Calculated properties

Sc2InN3 in P-3m1 | DFT (r2SCAN) (remark: without LO-TO splitting) | top optical phonon: 632 cm⁻¹
C4MoTa2V in #25 | DFT (r2SCAN) | density of states within about 0.2 eV of the Fermi level: 0.722 states/eV per atom
Ta3V2W in #65 | DFT (r2SCAN) | volume: 16 Å³ per atom
PPt5Sc in #123 | hybrid DFT (HSE06) | bulk modulus: 230 GPa
cadmium cyanamide in #166 | PET-OMat-S (machine-learned potential) | volume: 14 Å³ per atom [observed: volume 13.10 Å³/atom (diffraction)]
B19 MoRh in Pmma | DFT-PBEsol | volume: 14 Å³ per atom
Be6S5O in P31m, +0.8% biaxial strain in the (0001) plane | PET-MAD-S 1.6 (machine-learned potential) | energy relative to the unstrained cell: 1.390 meV/atom | mean in-plane stress, positive in tension: 2.085 GPa
CdHg3S8Zn4 in #156 | DFT-PBEsol (remark: doubtful) | mean lattice thermal conductivity at 300 K: 1.534 W/(m K) | lattice thermal conductivity across the c axis at 300 K: 1.873 W/(m K) | lattice thermal conductivity along the c axis at 300 K: 0.855 W/(m K) | mean lattice thermal conductivity at 300 K with a single isotope of each element: 1.563 W/(m K)
NaScO2 in I-42d | DFT (r2SCAN) | density: 2.739 g/cm³ | mean distance to the nearest neighbour: 2.074 Å | lattice constant a: 5.181 Å | lattice constant c: 9.031 Å | mean distance from the Sc site to its 4 nearest neighbours: 1.984 Å
C2Nb4SSeTe2 in #8, (100) plane strained biaxially by +1.5%, remaining dimensions unchanged | r2SCAN+D3(BJ) | mean distance to the nearest neighbour: 2.430 Å | shortest distance from Se to its first shell of neighbours: 2.620 Å | longest distance from Se to its first shell of neighbours: 2.631 Å
Ga3Ge2RuSc3 in #189 | SevenNet-0 (machine-learned potential) | shear modulus (Hill average): 27.01 GPa | Young's modulus (Hill average): 74.19 GPa | elastic constant C11: 119.2 GPa | elastic constant C12: 76.93 GPa | elastic constant C13: 86.26 GPa | elastic constant C33: 152.6 GPa
ordered Cd0.25Zn0.75Se in #115, (110) plane strained biaxially by +1.5% | DFT (LDA) | volume: 23 Å³ per atom
HfSc2Te4 in #65 | hybrid DFT (HSE06) | density of states within about 0.2 eV of the Fermi level: 0.442 states/eV per atom | shear modulus (Hill average): 34.54 GPa | Young's modulus (Hill average): 84.93 GPa | Poisson's ratio (Hill average): 0.230 | longitudinal speed of sound in a polycrystal: 3.836 km/s | transverse speed of sound in a polycrystal: 2.273 km/s
AlAsIn3P3 in #38 | GAM (remark: doubtful: the reference from which the result counts may be unsound) | energy of formation: 0.0 eV per atom
HfTeSe2S2 in P-1 | rVV10 | volume: 26 Å³ per atom
Cd2HgS2Te in #156 | MS1 | volume: 29 Å³ per atom
Nb2MoRu in Fm-3m | DFT-PBEsol | volume: 16 Å³ per atom
CaLi2Na2P2 in #166 | SG4 | computed smallest direct gap: 1.267 eV
Cr2Sb2Sr in #164 | DFT (LDA) | density of states within about 0.2 eV of the Fermi level: 0.740 states/eV per atom | spin polarisation near the Fermi level: -12.10 % | largest spin moment on one atom: 3.416 μB
AsCsNa2 in #160 | MS-B86bl | volume: 39 Å³ per atom
rhombohedral nickel trifluoride in #167 | BLYP | largest spin moment on one atom: 0.814 μB
Hf2N6TiZr3 in #189 | DFT (r2SCAN) | volume: 12 Å³ per atom
FeHfIrTl in #216 | DFT (LDA) | density of states within about 0.2 eV of the Fermi level: 0.345 states/eV per atom | mean Fermi velocity: 2.491 10⁵ m/s
Mo3Pb in #223, at the lattice parameters of Mo3Sn | N12 | computed band gap: 0.0 eV
AuCaO2 in #12 | DFT (LDA) | volume: 13 Å³ per atom
Ge8InMg3 in #166 | MACE-MPA-0 (machine-learned potential) | shear modulus (Hill average): 16.62 GPa | Young's modulus (Hill average): 44.56 GPa | elastic constant C11: 71.66 GPa | elastic constant C12: 30.86 GPa | elastic constant C13: 35.35 GPa | elastic constant C33: 74.19 GPa
Cs5F2H3 in #12 | DFT (r2SCAN) | mean electron mass: 0.63 electron masses
AgZn2Al in I-4m2 | DFT-PBEsol | energy of formation: 0.0 eV per atom
BaCa2CuSr in #123 | hybrid DFT (HSE06) (remark: doubtful: it includes the strain energy of another functional's geometry) | energy of formation: 0.0 eV per atom
AgMg3Zn2 in #38 | DFT (LDA) | volume: 17 Å³ per atom
Al2BInP4 in #160 | GFN1-xTB (tight binding) | volume: 20 Å³ per atom
Nb2Au in I4/mcm | DFT-PBEsol | lowest optical phonon at the zone centre (negative if imaginary): 29.11 cm⁻¹